First-principles data

1. NaBa4Sb3O12 (space group Im-3m): HSEsol (remark: of the electrons alone, at long wavelengths) refractive index 1.95, linear birefringence 0.000
2. lithium metagermanate (space group Cmc2_1), on the r2SCAN+D4 structure: r²SCAN (remark: of the electrons alone, at long wavelengths) refractive index 1.69, linear birefringence 0.0352; vs experiment: refractive index 1.73 (orthorhombic, at 589 nm)
3. chalcopyrite cadmium germanium phosphide: revPBE (remark: of the electrons alone, at long wavelengths) refractive index 3.59, linear birefringence 0.0806; vs experiment: refractive index 3.15 (chalcopyrite, at 10600 nm), size of the birefringence 0.0551 (at 850 nm, optically positive, prism)
4. rutile tin dioxide (space group P4_2/mnm): PBE0 (remark: of the electrons alone, at long wavelengths) refractive index 1.97, linear birefringence 0.0932; vs experiment: refractive index 2 (rutile, approximate), size of the birefringence 0.096 (cassiterite, at 589 nm, mean value, natural mineral)
5. scheelite-type sodium periodate: revPBE+D3 (remark: of the electrons alone, at long wavelengths) refractive index 1.77, linear birefringence 0.0565; vs experiment: refractive index 1.705 (H0_4, tetragonal, at 589 nm, in the basal plane)
6. rock-salt silver chloride (space group Fm-3m): HSE06 (remark: of the electrons alone, at long wavelengths) refractive index 2.02, linear birefringence 0.000; vs experiment: refractive index 2.071 (cubic, 293 K)
7. Bi2O2Se (space group I4/mmm), on the r2SCAN+rVV10 structure: r²SCAN (remark: of the electrons alone, at long wavelengths) refractive index 3.31, linear birefringence 0.419
8. fergusonite samarium niobate: PBE (remark: of the electrons alone, at long wavelengths) refractive index 2.17, linear birefringence 0.105
9. barium gadolinium niobate (space group I4/m): revPBE (remark: of the electrons alone, at long wavelengths) refractive index 2.22, linear birefringence 0.0210
10. monoclinic aluminum molybdate: r2SCAN+D3 (remark: D3 may have made this false; of the electrons alone, at long wavelengths) refractive index 1.77, linear birefringence 0.0213
11. BaSm2ZnO5 (space group Pnma): RPBE (remark: of the electrons alone, at long wavelengths) refractive index 2.15, linear birefringence 0.0334
12. potassium dimolybdate (space group P-1): HSE06+D3 (remark: of the electrons alone, at long wavelengths) refractive index 1.74, linear birefringence 0.189
13. rock-salt RbBr (space group Fm-3m): B3LYP (remark: of the electrons alone, at long wavelengths) refractive index 1.52, linear birefringence 0.000; vs experiment: refractive index 1.553 (single crystal, at 589 nm, 298 K)
14. fergusonite LaNbO4 (space group C2/c): revPBE (remark: of the electrons alone, at long wavelengths) refractive index 2.13, linear birefringence 0.0578; vs experiment: refractive index 2.105 (at 589 nm, middle principal value)
15. scheelite-type BaWO4 (space group I41/a): revPBE+D3 (remark: of the electrons alone, at long wavelengths) refractive index 1.84, linear birefringence 0.000583; vs experiment: refractive index 1.84 (tetragonal, at 1064 nm)
16. rock-salt lithium iodide: HSE06 (remark: of the electrons alone, at long wavelengths) refractive index 1.97, linear birefringence 0.000; vs experiment: refractive index 1.955 (NaCl type, at 589 nm, 291 K)
17. rock-salt rubidium fluoride (space group Fm-3m): revPBE (remark: of the electrons alone, at long wavelengths) refractive index 1.41, linear birefringence 0.000; vs experiment: refractive index 1.398 (cubic, at 589 nm, 298 K)
18. tetragonal zirconia, on the r2SCAN structure: PBEsol (remark: on the structure from r²SCAN, of the electrons alone, at long wavelengths) refractive index 2.36, linear birefringence 0.146; vs experiment: ZrO2 (phase not stated): size of the birefringence 0.07; ZrO2 (tetragonal, P42/nmc): refractive index 2.05 (film, visible region, approximate)
19. zinc-blende gallium antimonide (space group F-43m): HSEsol (remark: of the electrons alone, at long wavelengths) refractive index 3.71, linear birefringence 0.000; vs experiment: refractive index 3.82 (at the band-gap energy)
20. rock-salt magnesium oxide: HSE06+D3 (remark: of the electrons alone, at long wavelengths) refractive index 1.72, linear birefringence 0.000; vs experiment: refractive index 1.74 (periclase, visible light)
21. praseodymium scandate (space group Pnma): PBE (remark: of the electrons alone, at long wavelengths) refractive index 2.22, linear birefringence 0.0597; vs experiment: PrScO3 (Pnma): refractive index 2.15 (film, at 400 nm, ellipsometry)
22. 1:2 ordered perovskite barium magnesium tantalate: RPBE (remark: of the electrons alone, at long wavelengths) refractive index 2.12, linear birefringence 0.0310
23. RbCoF3 (space group Pm-3m), on the r2SCAN+U structure: r2SCAN+U with independent particles and r2SCAN+U's gap, at 589 nm refractive index 1.59, linear birefringence 0.000904; vs experiment: refractive index 1.511 (at 589 nm)
24. 3C-SiC (space group F-43m): HSE06 (remark: of the electrons alone, at long wavelengths) refractive index 2.52, linear birefringence 0.000; vs experiment: refractive index 2.647 (β, at 589 nm); SiC (phase not stated): size of the birefringence 0.043 (visible)
25. CdCl2-type NiCl2 (space group R-3m), on the r2SCAN+rVV10 structure: HSE06 (remark: on the structure from r²SCAN+rVV10, of the electrons alone, at long wavelengths) refractive index 1.90, linear birefringence 0.229
26. zinc-blende cadmium telluride: HSE06+D3 (remark: of the electrons alone, at long wavelengths) refractive index 2.65, linear birefringence 0.000; vs experiment: refractive index 2.6 (at 10000 nm)
27. stibnite antimony trisulfide (space group Pnma): revPBE (remark: it relaxed far from the starting structure; of the electrons alone, at long wavelengths) refractive index 2.65, linear birefringence 1.33; vs experiment: refractive index 4.49 (stibnite, at 589.3 nm, lower of two directional values), size of the birefringence 0.75 (stibnite, single crystal, at 589 nm, difference of two measured principal indices)
28. BaZnF4 (space group Cmc21): LDA (remark: of the electrons alone, at long wavelengths) refractive index 1.62, linear birefringence 0.0355; vs experiment: refractive index 1.507 (at 1060 nm, middle principal value)
29. rock-salt NaBr (space group Fm-3m): r2SCAN0 (remark: of the electrons alone, at long wavelengths) refractive index 1.62, linear birefringence 0.000; vs experiment: refractive index 1.641 (at 589 nm, 298 K)
30. SmPO4 (space group P21/c): HSEsol (remark: of the electrons alone, at long wavelengths) refractive index 1.79, linear birefringence 0.0626
31. strontium germanate (space group Pm-3m): r2SCAN0 (remark: of the electrons alone, at long wavelengths) refractive index 1.93, linear birefringence 0.000
32. perovskite yttrium orthoferrite: PBE (remark: of the electrons alone, at long wavelengths) refractive index 3.39, linear birefringence 0.206; vs experiment: size of the birefringence 0.034 (single crystal, n_a - n_b, light along c, wavelengths 1100-1800 nm; later compensator data somewhat smaller, polarization rotation spectrum)